r2SCAN-L gives a Ga_{Mg} center (site 1 of 2) in high-pressure clinoenstatite (magnesium metasilicate) in C2/c, #15 (1 of 12 replaced) a M_tot per cell of 1 μB and a maximum spin magnetic moment on a single atom of 0.467 μB. HSEsol+SOC gives a film, in (001) orientation, of Ba3Pd3Cu (approximately 15 Å thick, indexed in the unit cell of the ordered structure) a calculated band gap of 0.00 eV. MS0 predicts that Ag2Al in P2/m, #10 (remark: doubtful: it relaxed to a cell whose proportions differ from the given one's by over 8%) has a density of states within about 0.4 eV of the Fermi energy of 0.197 states/eV per atom. mBEEF predicts that a Re_{W} center (next to 1 V and 7 W) in V2W7 in P-3m1, #164 (1 of 28 replaced) has a density of states within about 0.4 eV of the Fermi energy of 0.429 states/eV per atom. DD-RSH-CAM predicts that an In_{Ga}^0 center (5-fold site) in Sc3In3Ga2N8 in Cm, #8 (48 atoms/cell) has a calculated maximum bandgap in the neighbourhood of the Fermi energy of 2.361 eV and a calculated energy of the lowest unoccupied state relative to the highest occupied state of 2.361 eV. r2SCAN+SOC gives BaPd8P2 in C2/m a density of states within about 0.4 eV of the Fermi energy of 0.404 states/eV per atom. PBEsol+DMFT gives W substituting for Nb in Sr3Nb4O12 in Im-3 (1 in 8) a largest persistent d-electron local moment in the paramagnet of 0.104 μB and a largest equal-time local magnetic moment of any d shell of 1.442 μB. HSE predicts that the (10-10) surface of Al2O3 (aluminum(III) oxide) in P6_3/mmc, #194 (5.2 Å thick film) has a calculated minimum direct energy gap of 4.797 eV. In the lab, bulk Al2O3 (R-3c) shows a band gap of 9.0 eV.